DFT results

Formula; Space group; System; Method; Remark; Result; lab value
(110) xenotime yttrium orthophosphate surface; -; 4.9 Å film; r2SCAN+rVV10; -; VBM depth below vacuum 7.6 eV; -
(11-20) AlN2Sc surface; P3m1; 8.3 Å film; DFT-r2SCAN; -; E_vac − E_CBM 1.9 eV; -
W2Se3Te; Pmn21; sheet, 2 layers; rev-vdW-DF2; doubtful; E_vac − E_CBM 3.6 eV; -
tantalum monophosphide (TaP); I41md; (110) face, 3.5 Å film; DFT-PBEsol; -; "mean nearest-neighbour distance 2.450 Å; film thickness measured between the outermost atomic centers 2.804 Å; min. internuclear distance 2.430 Å"; -
(10-10) Al6C3S2Se surface; P31m; 10.4 Å film; SevenNet-l3i5 (machine-learned potential); -; surface energy γ 0.9 J/m2; -
InN4Sc3; Cmmm; N_i^×, 32-atom cell; DFT-PBEsol; -; "cell spin magnetic moment 1 μ_B; largest atomic spin magnetic moment 0.224 μ_B"; -
SiC; Imm2; -; DFT (LDA); -; atomic volume 11 Å^3/atom; SiC (R3m): volume = 10.35 Å³/atom (diffraction)
cadmium metaarsenate (CdAs2O6); P-31m; (11-20) face, 4.9 Å film; PET-MAD-S 1.6 (machine-learned potential); -; surface energy γ 0.9 J/m2; -
vanadium(IV) oxide(B); C2/m; -; DFT-PBEsol; -; net magnetic moment μ 0.3 μB/atom; -
BeHg2Zn; P21; -; PW91; -; computed band gap 0.0 eV; -
Mo2Se12Ti3W; P-62m; -; GFN1-xTB (tight binding); doubtful: it relaxed to a cell whose proportions differ from the given one's by over 8%; "DOS near E_F (about ±0.4 eV) 0.571 states/eV per atom; maximum phonon frequency at Γ (simulation cell) 283.6 cm⁻¹; mixing enthalpy with respect to P-6m2 TiMoSe4 and P-6m2 TiWSe4 0.642 meV atom⁻¹"; -
Hf2S6Zr; P-3m1; -; PBE+D3(BJ); -; "cell parameter a 3.611 Å; unit-cell edge length c 17.23 Å"; -
(10-10) CdS2Zn surface; P63mc; 6.9 Å film; DFT-PBE; -; surface energy γ 0.4 J/m2; -
indium(III) antimonide (InSb); -; (110) slab, about 9 Å thick; DFT-PBEsol; -; computed band gap 0.7 eV; -
Ge2NiRu; P21; -; PET-OMat-S (machine-learned potential); -; atomic volume 14 Å^3/atom; -
HfS2Se2Zr; Cm; -; PBE+D3(BJ); -; formation energy from the elements -1.5 eV per atom; -
CdHg5Te6; P1; Te_i^×, 24-atom cell; DFT-HSE06; doubtful: the cell, or its vacuum, may be too small for this result; computed gap between the highest occupied and lowest unoccupied levels 0.000 eV; -
platinum digermanide (PtGe2); -; (010) slab, about 12 Å thick, with Pb for the outermost Ge; DFT-PBEsol; -; DOS near E_F (about ±0.2 eV) 0.501 states/eV per atom; -
MoGe2; Pnma; -; DFT-PBEsol; -; "cell parameter a 6.322 Å; b-axis length 3.435 Å; unit-cell edge length c 8.550 Å; ρ 8.630 g/cm3; mean nearest-neighbour distance 2.577 Å; min. internuclear distance 2.533 Å"; "a = 6.343, b = 3.451, c = 8.582 Å (diffraction, on the paper's own axes); MoGe2 (β, MoSi2 type, I4/mmm): density = 8.91 g/cm³ (calculated from X-ray cell)"
(110) NbPdY surface; I4mm; 6.8 Å film; DFT-PBE; doubtful: it includes the strain energy of another functional's geometry; surface energy γ 1.2 J/m2; -
Hf3ZrO8; I-42m; neutral Cu interstitial, 24-atom cell, from the pure elements; MACE-MPA-0 (machine-learned potential); -; defect formation energy 4.4 eV; -
(11-20) CGeSiSn surface; P3m1; 5.6 Å film; DFT-PBE; -; DOS near E_F (about ±0.2 eV) 0.351 states/eV per atom; -
(110) LiSn surface; P2/m; 10.8 Å film; DFT-PBE; -; E_vac − E_F 3.8 eV; -
Mo2Sn6W; C222; -; r2SCAN+rVV10; doubtful: the gap is so narrow that the bands may be inverted; electron effective mass 0.48 m0; -
AlGaIn2Sb4; Pmm2; Pb_In, 1 in 8; DFT-PBEsol; -; "cell parameter a 4.502 Å; b-axis length 8.956 Å; unit-cell edge length c 6.371 Å; average distance from the dopant site to its 4 nearest neighbors 2.928 Å; relative change in volume per atom 1.518 %"; -
Janus PtSSe; P3m1; V_Pt^×, 27-atom cell; optB88-vdW; doubtful; DOS near E_F (about ±0.4 eV) 0.254 states/eV per atom; -
(010) O4SiSn surface; P21212; 9.8 Å film; PBE0@PBE; -; computed E_g (direct) 4.474 eV; -
SnGeBi4Te8; Cm; sheet, 1 layer; HSE06@PBE; doubtful; E_vac − E_CBM 4.8 eV; -
nickel (Ni); -; (111) face, 16.3 Å film; DFT-PBE; -; net magnetic moment μ 0.7 μB/atom; -
SSeZr; P3m1; freestanding sheet, 1 layer; PBE+D3(BJ); -; VBM depth below vacuum 5.8 eV; -
In2SSe; Pmn21; -; PET-OMat-S (machine-learned potential); -; bulk modulus B 17 GPa; -
HfS2Se2Sn; P3m1; -; rVV10; -; "computed widest band gap in the vicinity of the Fermi level 0.577 eV; computed gap between the highest occupied and lowest unoccupied levels 0.577 eV"; -